Computed values

According to PET-OMat-S (machine-learned potential), ScCo2 in Fd-3m, No. 227 has a shear modulus (Hill average) of 48.86 GPa, a Young's modulus (Hill average) of 128.8 GPa, an elastic constant C11 of 165.3 GPa, an elastic constant C12 of 94.43 GPa, an elastic constant C44 of 60.56 GPa and a Poisson's ratio (Hill average) of 0.318.

According to SevenNet-0 (machine-learned potential), zirconium orthogermanate (ZrGeO4) in Pmma, No. 51 has a formation energy of -2.42 eV/atom.

According to r2SCAN+rVV10, MoReS4 in P-6m2 has a net magnetic moment of 0.15 μB/atom.

At the PBEsol level, MoSiC2 in P-4m2 shows a density of states within about 0.2 eV of the Fermi level of 0.685 states/eV per atom and a mean Fermi velocity of 3.811 10⁵ m/s.

According to LDA, NiSi2 in I4/mmm has a formation energy of 0.02 eV/atom. In experiments on NiSi2 (Fm-3m), the formation enthalpy is -94.2 kJ/mol (298 K).

According to r2SCAN, CoSe in P63/mmc (-3.6% uniaxial strain along [0001], other dimensions held) (remark: without LO-TO splitting) has a highest zone-center phonon frequency of 270 cm-1.

According to PBE, Mg2PdZn in P4/mmm (-0.5% uniaxial strain along [001]) (remark: doubtful) has a mean Fermi velocity of 9.707 10⁵ m/s.

At the MACE-MPA-0 (machine-learned potential) level, LiCa2GaO4 in P4/mmm shows an elastic constant C44 of 22.99 GPa.

According to CHGNet 0.3.0 (machine-learned potential), ordered In0.5Ga0.5As0.5Sb0.5 in P3m1, No. 156 ([0001]–[1-100] shear strain: +3%) has an energy relative to the unstrained cell of 0.089 meV/atom and a shear stress of 0.038 GPa.

According to PBEsol, a sheet of Bi2InSbTe6 (remark: doubtful) has a hole mass (harmonic mean over directions) of 0.351 m_e.

At the PBE level, In6PAs4Sb in R3 shows a lattice constant a of 7.605 Å, a lattice constant c of 21.64 Å, a density of 5.244 g/cm³ and a mean distance to the nearest neighbour of 2.659 Å.

At the PW91 level, PtCu in P-6m2 shows a formation energy of -0.14 eV/atom.

According to PBE, Ni3Fe in I4/mmm, No. 139 (under uniaxial strain of +1.5% in the [110] direction) has a volume of 11.2 Å³/atom. Experiment gives unstrained Ni3Fe (Pm-3m) a volume of 11.14 Å³/atom (diffraction).

According to PET-OMAD-S+D3(BJ) (machine-learned potential), CuAlSi2N4 in I-4 has a shear modulus (Hill average) of 113.4 GPa, a Young's modulus (Hill average) of 293.0 GPa, an elastic constant C11 of 330.2 GPa, an elastic constant C12 of 193.5 GPa, an elastic constant C13 of 182.6 GPa and an elastic constant C33 of 334.8 GPa.

At the PBEsol+D3(BJ) level, tetragonal AGS shows a volume of 20.6 Å³/atom. When it is measured, the volume is 21.30 Å³/atom (diffraction).

According to MACE-MPA-0 (machine-learned potential), Mg3Be3Zn2S8 in C2/m, No. 12 (at 2 GPa) has a volume of 16.8 Å³/atom.